crystal  space group  case  theory  remark  result  expt.
Mg4OSe3  R3m  -  MACE-MPA-0 (machine-learned potential)  -  formation enthalpy -1.41 eV/atom  -
trigonal Bi₂Pt  P31m  -1.5% (0001) biaxial strain  PBE  -  density of states within about 0.2 eV of the Fermi energy 0.347 states/eV per atom  -
tetragonal HfIn₆Zr  I4mm  -  PET-OMat-S (machine-learned potential)  without LO-TO splitting  highest phonon wavenumber at q = 0 (without LO–TO splitting) 163 1/cm  -
monoclinic AlInN₂  Cm  -  r2SCAN+D3(BJ)  -  computed minimum direct band gap 1.619 eV  Al0.5In0.5N (alloy, wurtzite, P63mc): optical gap 2.56 eV (film, sputtered on sapphire, degenerate n-type 10^20-10^21 cm-3, Burstein-Moss shifted)
orthorhombic AgGe₂MgNi₂  Pmn2₁  shear strain of +2.25% between the [100] and [010] directions  PBE  -  avg. NN distance r_NN 2.513 Å; shortest Ag–neighbor distance in the first coordination shell 2.760 Å; largest Ag–ligand distance in the first coordination shell 3.526 Å  -
4H-CSi  -  +1% [0001] uniaxial strain, lateral dimensions fixed  r2SCAN  -  energy relative to the unstrained structure 1.784 meV atom⁻¹; uniaxial stress σ (positive in tension) 5.642 GPa  -
AlB2-type B₂Mg  -  -  r2SCAN  -  average volume per atom 9.5 A^3/atom  volume 9.68 Å³/atom (diffraction)
L10 CuNi  -  -  PBE  -  average volume per atom 11.4 A^3/atom  -
cubic Cu₂PdSn  Fm3̄m  -  LDA  -  formation enthalpy -0.12 eV/atom  -
C  -  two-dimensional crystal, +4.8% in-plane uniaxial strain perpendicular to the shortest lattice vector  PBEsol  doubtful  vacuum work function 4.46 eV  -
trigonal SSe₆TeZr₄  P3m1  -  LDA  -  computed energy gap 0.00 eV  -
monoclinic GeSi  Pm  +1% (001) biaxial strain  PBE  -  average volume per atom 22.4 A^3/atom  -
tetragonal AlSb₂Tl  P4̄m2  -  MACE-MPA-0+D3(BJ) (machine-learned potential)  -  G_VRH 16.68 GPa; Young's modulus E in the Hill approximation 45.16 GPa; elastic modulus C11 79.82 GPa; elastic modulus C12 31.63 GPa; elastic modulus C13 44.36 GPa; elastic modulus C33 63.70 GPa  -
monoclinic Ge₆Si₅Sn  Pm  +1.6% [100] uniaxial strain, lateral dimensions fixed  HSE06@PBE  -  computed energy gap 0.76 eV  -
NTi  -  -  LDA  -  elastic modulus C44 170.6 GPa; VRH Poisson's ratio 0.236; speed of sound (longitudinal, polycrystalline) 10.33 km/s; polycrystalline shear wave velocity 6.069 km/s; Debye temperature Θ_D from the average sound velocity 958.1 K  C44 163 GPa (cubic), Poisson's ratio 0.25, longitudinal speed of sound 9.4 km/s (Brillouin scattering), transverse speed of sound 5.72 km/s (Brillouin scattering), Debye temperature 636 K (rock-salt (B1))
rhombohedral GaInO₃  R3c  +4.5% [0001] uniaxial strain, lateral dimensions fixed  r2SCAN  without LO-TO splitting  highest phonon wavenumber at q = 0 (without LO–TO splitting) 620 1/cm  -
tetragonal Ag₂BaSe₂  I4/mmm  -  PBE  -  frequency of the lowest Γ-point optical mode (negative values denote imaginary frequencies) 44.63 1/cm  -
Cr2F5  C2/c  spins alternating (110) planes  HSE03  -  computed minimum direct band gap 2.487 eV; maximum site-projected spin moment 3.752 μ_B  Cr2F5 (C2/c): ordered moment 2.66 μB (for Cr, 2 K, neutron powder diffraction)
trigonal HfSSe  P3m1  -  PBE+D3(BJ)  without LO-TO splitting  highest phonon wavenumber at q = 0 (without LO–TO splitting) 304 1/cm  -
L12 Co₃Nb  -  -  PBEsol  without LO-TO splitting  highest phonon wavenumber at q = 0 (without LO–TO splitting) 267 1/cm  -
trigonal AgAuPd₂Sb₂  P3m1  -  MACE-MPA-0 (machine-learned potential)  -  average volume per atom 19.2 A^3/atom  -
tetragonal LuNbO₆Pb₂  P4/mmm  -  PBEsol  doubtful  conduction-band effective mass 0.46 mₑ  -
tetragonal GeO₂  -  +0.5% (001) biaxial strain  PBEsol  -  frequency of the lowest Γ-point optical mode (negative values denote imaginary frequencies) 152.5 1/cm; orientationally averaged electronic relative permittivity ε_r,∞ 4.423; n_avg (long-wavelength limit, mean over directions) 2.103  unstrained GeO2 (P42/mnm): electronic permittivity 4.1 (in the basal plane); unstrained GeO2 (crystalline, 6-coordinated Ge, P42/mnm): refractive index 2.016 (at 589 nm, mean over crystal directions if anisotropic)
Rb4PtPdF12  R-3m  -1.6% biaxial strain in the (0001) plane  PBE  -  perpendicular strain ε_⊥ along the (0001) normal 1.429 %  -
Mn2NiAuSb2  R3m  at 2 GPa  PBEsol  -  unit-cell parameter a 4.254 Å; length of lattice vector c 21.22 Å; volumetric mass density 9.125 g/cm³; avg. NN distance r_NN 2.534 Å; shortest Mn–neighbor distance in the first coordination shell 2.459 Å; largest Mn–ligand distance in the first coordination shell 2.969 Å  -
Al2InGa3N3As3  P31m  on the lattice of Al2InGa3N3P3  r2SCAN  -  density of states within about 0.4 eV of the Fermi energy 0.128 states/eV per atom  -
monoclinic Cu₂NiPt  Cm  -  PBEsol  -  unit-cell parameter a 8.474 Å; b-axis lattice constant 2.648 Å; length of lattice vector c 4.422 Å; volumetric mass density 13.00 g/cm³; avg. NN distance r_NN 2.535 Å; conventional unit cell angle β 101.3 deg  -
hexagonal Ag2O  P-3m1  +4.5% biaxial strain in the (0001) plane, other dimensions held  r2SCAN  -  avg. NN distance r_NN 2.366 Å; shortest Ag–neighbor distance in the first coordination shell 2.366 Å; largest Ag–ligand distance in the first coordination shell 2.366 Å  -
rhombohedral GeMg₂O₆Si  R3  +1% biaxial strain in (0001), no Poisson relaxation  r2SCAN  -  m_h* (harmonic average over directions) 2.371 mₑ  -
Ti2ZrCN2  I4/mmm  -4.5% biaxial strain in the (110) plane, other dimensions held  r2SCAN  -  density of states within about 0.2 eV of the Fermi energy 0.333 states/eV per atom; energy relative to the unstrained structure 109.4 meV atom⁻¹; mean in-plane stress (negative in compression) -40.59 GPa  -
orthorhombic NbO₄Ti  Cmmm  shear strain of +1.12% between the [001] and [010] directions  PBEsol  -  density of states within about 0.2 eV of the Fermi energy 0.569 states/eV per atom; energy relative to the unstrained structure 0.427 meV atom⁻¹; τ_shear 1.107 GPa  -
orthorhombic MgO₈Sb₂Si  Amm2  -  PBEsol  -  average volume per atom 12.6 A^3/atom  -